First-principles data

We ran DFT (PBE) on cubic cesium lead chloride and found that its volume is 37.9 Å^3/atom. Experiment gives it a volume of 35.22 Å³/atom (diffraction).

When the scandium lead bismuth oxide ScPb2BiO6 (space group Fm-3m) is calculated with DFT (PBEsol), the formation enthalpy is -1.66 eV per atom.